First-principles data

We ran HSE06+D3(BJ) on C18H14O2Se2 (P-1) (+0.75% (010) biaxial strain) (remark: doubtful) and found that its mean electron effective mass is 1.21 m_e.
We ran SG4 on La4Sc4Ge4CN (Cmmm) (+1.6% uniaxial strain along [100]) and found that its density of states within about 0.4 eV of the Fermi level is 0.507 states/eV per atom.
When Ti5Co4Ag (P4/mmm) is calculated with DFT-PBEsol, the volume is 13 Å³/atom.
When HfMnAu6 (C2/m) is calculated with HSEsol, the theoretical band gap is 0.0 eV.
When Ti2MoSe2Te4 (P3m1) is calculated with OFR2 (remark: doubtful: it includes the strain energy of another functional's geometry), the formation energy is -0.6 eV/atom.
We ran DFT-PBEsol on anti-CdCl2-type yttrium hypocarbide (under +3.6% shear between [0001] and [11-20]) and found that its density of states within about 0.2 eV of the Fermi level is 0.925 states/eV per atom, its mean Fermi velocity is 2.305 10⁵ m/s, its energy relative to the unstrained cell is 0.958 meV/atom and its shear stress is 0.406 GPa.
We ran B1WC on AlCuS2 (R-3m) and found that its theoretical band gap is 2.6 eV. Experiment gives AlCuS2 (phase not stated) a band gap of 3.58 eV (single crystal, 10 K, continuum limit of Γ4 exciton series, E parallel to c, excitonic reflectivity).
We ran PET-OMat-S (machine-learned potential) on Rh2Ni3 (Immm) (-1.5% (001) biaxial strain) and found that its energy relative to the unstrained cell is 5.956 meV/atom and its mean in-plane stress, positive in tension is -5.264 GPa.
We ran AM05 on CoPtNi3Al3 (Amm2) and found that its density of states within about 0.2 eV of the Fermi level is 0.634 states/eV per atom.
We ran r²SCAN+rVV10 on C2H4Sb4 (Cc) and found that its mean electron effective mass is 0.47 m_e.
We ran DFT-PBEsol on Cd4Se2STe (P1) (P1 order with 60% unlike pairs) (remark: doubtful: it relaxed to a cell whose proportions differ from the given one's by over 8%) and found that its energy relative to the Cm order is -3.903 meV/atom.
When Cs3ClBr2 (P-3m1) is calculated with r²SCAN-L, the formation energy is -2.1 eV/atom.
When LaMnIn5 (P4/mmm) is calculated with PET-OMat-S (machine-learned potential), the elastic constant C44 is 29.48 GPa, the Poisson's ratio (Hill average) is 0.281, the longitudinal speed of sound in a polycrystal is 3.482 km/s, the transverse speed of sound in a polycrystal is 1.921 km/s and the elastic Debye temperature is 216.8 K.
When Y2Hf2Ir3 (R-3m) is calculated with DFT-HSE06, the theoretical band gap is 0.0 eV.
When CoPd2PtGe8 (C2) is calculated with MS-B86bl, the density of states within about 0.4 eV of the Fermi level is 0.330 states/eV per atom.
When Sn5CdTe6 (C2/m) (+1% strain applied along the [010] axis) is calculated with PET-OMat-S (machine-learned potential), the volume is 32 Å³/atom.
We ran DFT-HSE06 on Hg2SiSe4 (I-42m) and found that its theoretical smallest direct gap is 1.713 eV, its shear modulus (Hill average) is 14.91 GPa, its Young's modulus (Hill average) is 38.48 GPa, its elastic constant C11 is 43.28 GPa, its elastic constant C12 is 18.66 GPa and its elastic constant C13 is 27.00 GPa.
When Zr5Zn (P4/mmm) is calculated with MS-PBEl, the volume is 22 Å³/atom.
When TiSn2S5Se (Cm) is calculated with r²SCAN+rVV10, the mean electron effective mass is 1.15 m_e.
We ran r²SCAN+SOC on Er2Pt2In (P4/mbm) and found that its net magnetic moment is 1.1 μB/atom.
We ran AM05 on VRuFePt (Pmmm) (remark: doubtful) and found that its net magnetic moment is 0.5 μB/atom.
We ran PET-OMat-S (machine-learned potential) on Cu5SnGe (P4/mmm) and found that its bulk modulus is 105 GPa.
When TiCo (Pm-3m) (-1.2% uniaxial strain along [111]) is calculated with MEAM (force field), the volume is 12 Å³/atom.
We ran DFT (LDA) on ordered Ti0.5Zr0.5N (C2/m) and found that its formation energy is -2.4 eV/atom.
When La3TiSb5 (P63/mcm) is calculated with DFT-r2SCAN (remark: doubtful), the density of states within about 0.4 eV of the Fermi level is 0.379 states/eV per atom.
We ran DFT-r2SCAN on full-Heusler TiRu2Si (+1% strain applied along the [110] axis) and found that its volume is 13 Å³/atom.
When A15 V3Ir (+2.4% (110) biaxial strain) is calculated with DFT-PBEsol, the volume is 14 Å³/atom. In the lab, unstrained V3Ir (Pm-3n) shows a volume of 13.70 Å³/atom (diffraction).
When LaCoZn (P-62m) is calculated with SevenNet-0 (machine-learned potential), the lowest optical phonon at the zone centre (negative if imaginary) is 52.93 cm⁻¹.
When BaAg2SnSe3Te (P1) (-2% (001) biaxial strain) is calculated with DFT (LDA), the energy relative to the unstrained cell is 3.850 meV/atom and the mean in-plane stress, positive in tension is -1.085 GPa.
When orthorhombic-I ZrO2 (Pbca) (+3% shear strain between [010] and [001]) is calculated with DFT-r2SCAN, the mean electron effective mass is 1.42 m_e.
When neptunium disilicide (NpSi2) (C2/c) (+2% (010) biaxial strain) is calculated with DFT-PBEsol, the longest distance from Np to its first shell of neighbours is 3.103 Å and the strain normal to the (010) plane is -0.684 %.
When cubic rubidium hexabromotellurate(IV) is calculated with DFT-PBEsol, the volume is 34 Å³/atom.